First-principles data

## copper titanium chromium fluoride (Cu6Ti2CrF18) (space group P-3m1)
r²SCAN results
maximum atom-resolved spin moment: 2.900 μB

## epsilon-Ag3Sn
GGA-PBE results
lattice parameter a: 4.889 Å
unit-cell edge length b: 6.090 Å
length of lattice vector c: 5.219 Å
crystal density: 9.454 g cm⁻³
mean distance to the closest neighbouring atom: 2.980 Å
shortest bond length from Ag to its first coordination sphere: 2.973 Å
measured: a = 2.99, c = 4.81 Å (on the paper's own axes), density = 9.83 g/cm³ (aged filings)

## TiNbCo6 (space group P4/mmm), +0.75% biaxial strain in the (001) plane
r²SCAN results
DOS near E_F (about ±0.2 eV): 0.813 states/eV per atom
energy relative to the unstrained structure: 1.274 meV/atom
average in-plane stress (σ_xx + σ_yy)/2 (tensile > 0): 2.679 GPa

## chromium titanium niobium nitride (CrTiNbN3) (space group P-3m1)
GGA-PBEsol results
calculated VBM–CBM gap: 0.00 eV

## ordered Hf0.75Ti0.25C (space group Pm-3m)
MACE-MPA-0 (machine-learned potential) results
enthalpy of formation: -0.95 eV per atom

## indium aluminum antimonide (In2Al5Sb7) (space group I-4m2)
SevenNet-l3i5 (machine-learned potential) results
average volume per atom: 32.0 Å³ per atom

## ordered Ge0.5625Si0.4375 (space group P3m1)
HSE03 results
remark: doubtful: the step to a band edge, which was taken from another method's bands, may not hold here
calculated VBM–CBM gap: 0.63 eV

## Co2Pd intermetallic (space group P-3m1), -3% (0001) biaxial strain, out-of-plane dimension fixed
GGA-PBEsol results
DOS near E_F (about ±0.2 eV): 0.775 states/eV per atom
average Fermi velocity: 4.124 10⁵ m/s
spin polarisation of the electronic states near the Fermi level: -54.35 %
maximum atom-resolved spin moment: 1.698 μB
energy relative to the unstrained structure: 40.61 meV/atom
average in-plane stress (σ_xx + σ_yy)/2 (tensile > 0): -19.61 GPa

## NaCl-type gallium arsenide, lattice parameters set to AlAs values
PW91 results
bulk elastic modulus: 91 GPa
measured: unstrained GaAs (phase not stated): bulk modulus = 75.5 GPa (298 K, cubic, from single-crystal elastic constants)

## Zn2SSe (space group P-4m2)
HSE results
calculated VBM–CBM gap: 2.84 eV

## NaBa3Ru2O9 (space group P63/mmc)
GGA-PBE results
remark: not the ground state
enthalpy of formation: -1.88 eV per atom

## TaS2 (tantalum disulfide) (space group P63mc), lattice parameters set to TaSe2 values
PBE+D3(BJ) results
remark: doubtful
DOS near E_F (about ±0.4 eV): 0.647 states/eV per atom

## KTaO3 (potassium tantalate) (space group Cmcm)
MACE-MPA-0 (machine-learned potential) results
enthalpy of formation: -2.64 eV per atom
measured: KTaO3 (perovskite, Pm-3m): formation enthalpy = -2.919 eV/atom (powder, calorimetry)

## MoTaC2 (space group P-3m1)
MACE-MPA-0 (machine-learned potential) results
enthalpy of formation: -0.19 eV per atom

## vanadium zirconium silicide (V2ZrSi2) (space group I4/mmm)
GGA-PBEsol results
product of resistivity and electron mean free path along the c direction: 13.86 10⁻¹⁶ Ω m²

## CaH2O2, sheet
PBEsol+D3(BJ) results
ionization potential (IP): 4.86 eV

## ordered Cd0.5Zn0.5Se (space group P-4m2)
GGA-PBE results
crystal density: 5.256 g cm⁻³
mean distance to the closest neighbouring atom: 2.544 Å
lattice parameter a: 4.198 Å
length of lattice vector c: 6.018 Å
mean Se-site bond distance (CN = 4): 2.585 Å

## GdCu intermetallic (space group Pm-3m)
GGA-PBEsol results
crystal density: 8.947 g cm⁻³
mean distance to the closest neighbouring atom: 2.986 Å
lattice parameter a: 3.448 Å
mean Cu-site bond distance (CN = 8): 2.986 Å
measured: a = 3.503 Å (CsCl type, X-ray diffraction)

## sodium silver oxide (NaAgO2) (space group C2/m), sheared by +1.5% between the [010] and [100] axes
PET-OMat-S (machine-learned potential) results
remark: without LO-TO splitting
ω_max(Γ): 554 1/cm

## gamma-germanium nitride (space group Fd-3m), uniaxial strain ∥ [110]: -1%
PBE+D3 results
calculated VBM–CBM gap: 1.85 eV

## Al (aluminum)
LDA results
DOS near E_F (about ±0.2 eV): 0.374 states/eV per atom
average Fermi velocity: 14.89 10⁵ m/s
Hill-averaged shear modulus G_H: 42.10 GPa
aggregate Young's modulus Y (VRH): 109.9 GPa
c11: 145.7 GPa
c12: 68.08 GPa
measured: shear modulus = 25 GPa, Young's modulus = 70 GPa (fcc), C11 = 108.2 GPa (fcc), C12 = 60.41 GPa (single crystal, 298 K)

## barium lead tin oxide (BaPbSn2O6) (space group P4/mmm)
LDA results
calculated VBM–CBM gap: 1.06 eV

## manganese tin selenide (MnSnSe3) (space group R3), +2% strain along [0001], no Poisson relaxation
GGA-PBEsol results
net magnetic moment μ: 0.70 μB per atom

## TaWC2 (space group R-3m), -4.5% biaxial strain in the (10-10) plane
GGA-PBE results
average volume per atom: 10.3 Å³ per atom

## TiRuNiAl intermetallic (space group P4mm)
WC results
DOS near E_F (about ±0.2 eV): 0.377 states/eV per atom

## AuInSeTe (space group P3m1), at a pressure of 4 GPa
GGA-PBE results
change in cell volume: -7.935 %

## yttrium scandium aluminum nitride (Y3Sc2AlN6) (space group P3m1), 7% unlike-species pairs, P3m1 ordering
PET-MAD-S 1.6 (machine-learned potential) results
average volume per atom: 12.5 Å³ per atom

## Li4ScNbN4 (space group P2/m)
HSE03 results
calculated VBM–CBM gap: 1.63 eV

## barium platinum arsenide (BaPtAs) (space group P213)
PET-OMAD-S (machine-learned potential) results
average volume per atom: 25.2 Å³ per atom

## Rb2Au2I5Cl (space group Cm), -1% (100) biaxial strain
LDA results
energy relative to the unstrained structure: 1.278 meV/atom
average in-plane stress (σ_xx + σ_yy)/2 (tensile > 0): -0.641 GPa

## zirconium molybdenum nitride (ZrMoN2) (space group P-6m2), at a pressure of 7.5 GPa
WC results
DOS near E_F (about ±0.2 eV): 0.523 states/eV per atom

## AuBr (gold(I) bromide) (space group F-43m)
GGA-PBEsol results
calculated VBM–CBM gap: 0.00 eV